{"formula": "ZrTa3Al2C2", "sg": "P3m1", "case": "(11-20) surface, 7.8 Å film", "xc": "r2SCAN", "DOS near EF (about ±0.2 eV) [states/eV per atom]": 0.494}
{"formula": "LuInI6", "sg": "C2", "case": "sheet, 1 layer", "xc": "PBEsol+D3", "electron band mass [m_0]": 0.85}
{"formula": "WMnSr2O6", "sg": "P21/c", "xc": "r²SCAN+rVV10", "remark": "not the ground state", "largest single-site spin moment (m_max) [Bohr magnetons]": 4.287, "experiment": "ordered moment 4.54 μB (for Mn, 2.4 K, neutron powder diffraction)"}
{"formula": "Al2Zr3O", "sg": "P4132", "xc": "PBEsol", "computed E_gap [eV]": 0.00}
{"formula": "Sb6SeTe8", "sg": "C2/m", "xc": "rVV10", "formation energy [eV atom⁻¹]": -0.14}
{"formula": "CaMgIn", "sg": "P4/nmm", "case": "(100) surface, 4.4 Å film", "xc": "r2SCAN", "average nearest-neighbor distance [Å]": 3.039, "film thickness (nucleus to nucleus) [Å]": 2.123, "shortest interatomic contact [Å]": 2.969}
{"formula": "CdNaRbO2", "sg": "C2/c", "case": "(001) surface plane, 7.2 Å thick layer", "xc": "r²SCAN+D3(BJ)-ATM", "surface energy σ [J/m^2]": 0.66}
{"formula": "TeSe2", "sg": "R-3m", "case": "sheet, 5 layers", "xc": "rev-vdW-DF2", "computed E_gap [eV]": 0.16}